We ran optB88-vdW on Ti$_2$S$_2$TeSe (P3m1, #156) and found that its formation energy is -1.29 eV per atom.
We ran PBE+D3(BJ) on Al$_2$Sn (I4/mmm, #139) (lattice fixed to that of Al$_2$Pb) (remark: doubtful) and found that its density of states within about 0.2 eV of the Fermi level is 0.474 states/eV per atom.
We ran MS2 on WSnS$_4$ (P-6m2, #187) (remark: doubtful: it includes the strain energy of another functional's geometry) and found that its formation energy is -0.40 eV per atom.
We ran MACE-MPA-0 (machine-learned potential) on fct PtCo (remark: not the ground state) and found that its volume is 13.5 Å³ per atom. Experimentally, PtCo (P4/mmm) has a volume of 13.34 Å³/atom (diffraction).
When Li$_2$Cu$_2$SeTe (P4mm, #99) is calculated with PBEsol, the volume is 16.9 Å³ per atom.
When Li$_2$TaNbO$_6$ (P4/m, #83) is calculated with mBJ (remark: doubtful), the hole mass (harmonic mean over directions) is 1.998 m_e.
We ran PBE on niobium phosphide (I4$_1$md, #109) (+3% axial strain along [001] at fixed cross-section) and found that its calculated band gap is 0.00 eV. Measurements on unstrained NbP (non-centrosymmetric tetragonal, I41md) find a band gap of 0 eV (metallic, no gap).
When cubic cesium tin bromide (Pm-3m, #221) is calculated with LDA, the Poisson's ratio (Hill average) is 0.315, the longitudinal speed of sound in a polycrystal is 2.982 km/s, the transverse speed of sound in a polycrystal is 1.550 km/s and the elastic Debye temperature is 155.3 K.